Simulation summary

| Compound | Symmetry | Functional | Remark | Result | observed |
|---|---|---|---|---|---|
| cubic AuGa2 | Fm-3m, no. 225 | optB86b-vdW | - | formation energy from the elements -0.21 eV atom⁻¹ | - |
| half-Heusler ZrCoSb | F-43m | revPBE | - | bulk modulus 130 GPa | bulk modulus = 135 GPa |
| orthorhombic CdSb | Pbca, no. 61 | HSEsol | - | bulk modulus 51 GPa | - |
| Bi2MoO6 | P21/c | LDA | of the electrons alone, at long wavelengths | refractive index n 2.46; linear birefringence 0.0473 | - |
| C14 YOs2 | P63/mmc, no. 194 | BEEF-vdW | - | lattice parameter a 5.324 Å; c 8.903 Å | a = 5.307, c = 8.79 Å (hexagonal Laves C14, MgZn2-type, 300 K, powder XRD) |
| spinel Tm2CdS4 | - | HSE06+D3 | 4f levels left out | computed minimum vertical gap between the valence and conduction bands 2.10 eV | optical gap = 2.4 eV (spinel, approximate, optical absorption) |
| hexagonal K2Si4O9 | P63/m, no. 176 | r2SCAN+rVV10 | - | computed minimum vertical gap between the valence and conduction bands 5.87 eV | - |
| columbite-type CaNb2O6 | - | r2SCAN0 | - | lattice parameter a 14.937 Å; lattice constant b 5.746 Å; c 5.189 Å | a = 14.981, b = 5.749, c = 5.224 Å (powder, X-ray diffraction, on the paper's own axes) |
| orthorhombic BeAl2O4 | Pnma, no. 62 | HSE06+D3 | - | computed minimum vertical gap between the valence and conduction bands 8.65 eV | band gap = 9.0 eV (approximate value) |
| rock salt LaSe | Fm-3m, no. 225 | vdW-DF3-opt2 | - | formation energy from the elements -2.04 eV atom⁻¹ | formation enthalpy = -398.5 kJ/mol, or -2.0651 eV/atom (298 K) |
| neighborite (NaMgF3) | - | OFR2 | - | formation energy from the elements -3.21 eV atom⁻¹ | formation enthalpy = -1702 kJ/mol, or -3.527 eV/atom (powder, 298 K, precipitation calorimetry) |
| C15 NbCr2 | - | rev-vdW-DF2 | - | formation energy from the elements -0.03 eV atom⁻¹ | formation enthalpy = -8.701 kJ/mol, or -0.03006 eV/atom (drop solution calorimetry) |